Calculated properties

With PBE, we obtain for Ti3Te4 in C2/m (-1% biaxial strain in the (001) plane) a distance from titanium to the furthest atom in its first coordination sphere of 3.424 Å and a lattice strain Δd/d0 of the (001) planes of 0.543 %.
Calculations on HfSi2Ti in #65 (under an applied pressure of 10 GPa) with r²SCAN yield a calculated band gap Eg of 0.00 eV.
Calculations on B2GaN2P in #156 with PBE yield an average electron effective mass of 0.33 m0.
With RPBE, we obtain for a two-dimensional crystal of HfSTe (remark: doubtful) a conduction band minimum below the vacuum level of 4.43 eV.
When unstrained CsI (Pm-3m) is measured, the band gap is 6.2 eV. Calculations on CsCl-type CsI (biaxially strained by -3.6% in the (110) plane) with HSE06@PBE yield a calculated smallest direct gap of 4.688 eV.
Calculations on Al5As7Ga2 in #5 (biaxially strained by -1.5% in the (100) plane) with PBEsol yield a volume per atom of 22.6 Å3/atom.
With PET-OMAD-S (machine-learned potential), we obtain for Bi5Sb3Te12 in #6 a shear modulus (VRH average) of 8.42 GPa, a Young's modulus (Voigt–Reuss–Hill average) of 22.54 GPa, a ν_VRH of 0.338, a longitudinal sound velocity vl (polycrystalline) of 2.151 km s⁻¹, a shear sound speed (polycrystalline) of 1.064 km s⁻¹ and a θD from the mean sound velocity of 111.0 K.
Experiment gives Ni (Fm-3m) at ambient pressure a saturation moment per atom of 0.606 μB (at absolute zero). With PBE, we obtain for Ni (under an applied pressure of 12 GPa) a total magnetic moment per atom of 0.61 μ_B/atom.
With PBEsol, we obtain for FePd in #221 (remark: not the ground state) a volume per atom of 13.6 Å3/atom.
With PET-OMAD-S (machine-learned potential), we obtain for PS4Y in #82 (in the InPS4 lattice) a c11 of 39.06 GPa, a c12 of 26.50 GPa, a c13 of 23.32 GPa, a c33 of 11.71 GPa and a c44 of -9.64 GPa.
Calculations on FeInO3 in #155 (-1.5% uniaxial deformation along [0001]) with PBE yield an average Poisson strain of 0.395 %.
Calculations on HfO4W in #4 (+2.4% uniaxial deformation along [100]) with PET-OMAD-S (machine-learned potential) yield a volume per atom of 10.8 Å3/atom.
Calculations on Au2CdGePt2 in #187 (under an applied pressure of 1.5 GPa) with PBE yield a lattice parameter a of 4.609 Å, a unit cell dimension c of 5.610 Å, a density of 15.59 g/cm³, a mean distance to the closest neighbouring atom of 2.708 Å, a minimum distance from Cd to its nearest neighbors of 2.661 Å and a distance from cadmium to the furthest atom in its first coordination sphere of 3.007 Å.
With PBE, we obtain for Cd2MgO6Zn3 in #8 (biaxially strained by +1% in the (100) plane) a lattice parameter a of 12.36 Å, a cell parameter along the b axis of 3.430 Å, a unit cell dimension c of 8.111 Å, a density of 5.399 g/cm³, a mean distance to the closest neighbouring atom of 2.039 Å and a minimum distance from Cd to its nearest neighbors of 2.202 Å.
In experiments on Ir (fcc, Fm-3m), the Debye temperature is 425 K (0 K). Calculations on hexagonal close-packed Ir with PET-OMat-S (machine-learned potential) yield a θD from the mean sound velocity of 322.4 K.
With PBE, we obtain for InGaPSb in P3m1 a lattice parameter a of 4.273 Å, a unit cell dimension c of 7.168 Å, a density of 4.941 g/cm³, a mean distance to the closest neighbouring atom of 2.594 Å, a minimum distance from P to its nearest neighbors of 2.551 Å and a distance from phosphorus to the furthest atom in its first coordination sphere of 2.576 Å.
With GFN1-xTB (tight binding), we obtain for GaInN2 in #156 (+3% uniaxial deformation along [11-20]) a volume per atom of 15.2 Å3/atom.
Calculations on MgO2Zn in #156 ([1-100]–[11-20] shear strain: +3%) with PBE yield a total energy per atom referenced to zero strain of 1.523 meV/atom and a shearing stress (τ) of 1.339 GPa.
Calculations on SnTe3Tl2 in #12 (+2.4% biaxial (001) strain at constant perpendicular cell length) with rev-vdW-DF2 yield a mean distance to the closest neighbouring atom of 3.010 Å, a minimum distance from Te to its nearest neighbors of 2.766 Å and a distance from tellurium to the furthest atom in its first coordination sphere of 2.875 Å.
With PBEsol, we obtain for rhombohedral BaO3Ti in #160 (+3% biaxial (0001) strain at constant perpendicular cell length) a mean in-plane normal stress in the tension-positive convention of 8.221 GPa.
Calculations on arsenopyrite AsFeS ([100]–[010] shear strain: +4.5%) with WC yield a total energy per atom referenced to zero strain of 12.43 meV/atom and a shearing stress (τ) of 6.224 GPa.
Calculations on TiVW2N2 in C222 with PBEsol (remark: doubtful: it includes the strain energy of another functional's geometry) yield a total energy with respect to the Imm2-ordered phase of -3.525 meV/atom.
With Stillinger-Weber (force field), we obtain for SeTe2Zn3 in #156 (biaxially strained by +2% in the (0001) plane) a total energy per atom referenced to zero strain of 7.531 meV/atom and a mean in-plane normal stress in the tension-positive convention of 2.152 GPa.
With LAK, we obtain for Bi3In4Sb in #51 (Pmma ordering, 25% unlike pairs) (remark: doubtful: it includes the strain energy of another functional's geometry) an E_f of 0.02 eV per atom.